Calculated properties

compound  symmetry  case  measured  method  result
ZrSnS2Se2  -  sheet  -  GGA-PBEsol  lowest q = 0 optical phonon frequency ν_opt (minus sign if imaginary) 20.78 cm-1
Sb2Pb2O7  Fd-3m  -  -  r2SCAN+rVV10  calculated band-gap energy 0.00 eV
ordered WS1.2Se0.8  Cm  -2.4% biaxial strain parallel to (001), zero out-of-plane strain  -  r2SCAN+D3(BJ)  calculated band-gap energy 1.06 eV
CsCl-type MgLi  -  -  -  optB88-vdW  volume per atom 20.2 A^3/atom
Mn6ZnSnC2  P4/mmm  -  MnSn0.166667Zn0.166667C0.333333 (alloy, Pm-3m): saturation moment per atom 0.192 μB (1.8 K, isothermal magnetization M(H))  GGA-PBEsol  total magnetic moment per atom 0.81 μ_B/atom
FePd  P6_3/mmc  -  -  EAM (force field)  lowest q = 0 optical phonon frequency ν_opt (minus sign if imaginary) 57.29 cm-1
PtAuIn2Ge2  R-3m  -0.8% [11-20] uniaxial strain  -  GGA-PBE  volume per atom 22.0 A^3/atom
Ag2TaNbO6  R3  +2.4% biaxial strain in the (11-20) plane  -  r²SCAN  volume per atom 12.5 A^3/atom
Ba2ScNbO6  P4/mmm  -  -  MACE-MPA-0+D3(BJ) (machine-learned potential)  ΔEf -3.25 eV/atom
ordered AlAs0.5Sb0.5  P4/mmm  -  -  r²SCAN  volume per atom 21.0 A^3/atom
GaS  R-3m  -  GaS (3-layer polytype, R-3m): band gap 2.55 eV (film, room-temperature photoluminescence)  r2SCANh  calculated smallest valence-to-conduction band gap at the same k-point 2.430 eV
ζ′-Au5Sn  -  -  formation enthalpy -34.8 kJ/mol (ζ′, hcp)  GGA-PBE  ΔEf -0.05 eV/atom
YRh3C  Pm-3m  -  -  GGA-PBEsol  lowest q = 0 optical phonon frequency ν_opt (minus sign if imaginary) 117.0 cm-1
ordered WSi0.5Ge1.5  Amm2  -  -  RPBE  ΔEf 0.08 eV/atom
Th2Zn  I4/mcm  -  -  r²SCAN  density of states N(E) averaged over approximately EF ± 0.2 eV 1.012 states/eV per atom
Zn2As2O7  C2/m  biaxially strained by -1.2% in the (010) plane  unstrained Zn2As2O7 (C2/c): volume 12.13 Å³/atom (240 K, diffraction)  MACE-MPA-0 (machine-learned potential)  volume per atom 12.4 A^3/atom